First-principles data

compound  space group  system  method  remark  result  measured
monoclinic HfPtSe4  P2/m  -  PBE+D3(BJ)  -  mean distance from the Hf site to its 6 nearest neighbours 2.662 Å  -
tetragonal LiCuIn2Te4  I-4  -  PBE  -  formation energy -0.45 eV/atom  -
cubic Bi2Os2O7  Fd-3m  -  r2SCAN  -  lattice constant a 10.38 Å; density 10.82 g/cm³; mean distance to the nearest neighbour 2.071 Å  -
monoclinic MoV3O8  C2/m  +0.75% biaxial strain in the (001) plane  SevenNet-l3i5 (machine-learned potential)  -  volume 10.8 Å³/atom  -
rhombohedral In2NAs  R3m  -0.8% biaxial strain in the (0001) plane  PBE  -  volume 22.0 Å³/atom  -
WVS4  -  two-dimensional (2D) nanosheet  PET-MAD-S 1.6 (machine-learned potential)  -  formation energy -0.99 eV/atom  -
hexagonal ordered SrBr1.5I0.5  P-6m2  +2.25% biaxial strain in the (10-10) plane  LDA  without LO-TO splitting  highest zone-center phonon frequency 162 cm-1  -
tetragonal Ge2VO4  P42/mbc  -  PBE+U  -  lattice constant a 8.174 Å; lattice constant c 5.884 Å  -
TiO2(B)  -  at 2 GPa  PET-OMat-S (machine-learned potential)  -  volume 12.1 Å³/atom  TiO2 (P42/mnm) at ambient pressure: volume 10.41 Å³/atom (diffraction)
Sn5Ge3Si2  Cm  -  GFN1-xTB (tight binding)  -  volume 27.9 Å³/atom  -
orthorhombic TaNb2VO10  Amm2  +2% biaxial strain in the (100) plane  PBE  -  calculated band gap 1.64 eV  -
rhombohedral Au4C3  R-3m  -  PBEsol  -  density 13.85 g/cm³; mean distance to the nearest neighbour 2.097 Å; lattice constant a 3.210 Å; lattice constant c 33.20 Å; mean distance from the Au site to its 4 nearest neighbours 2.271 Å  -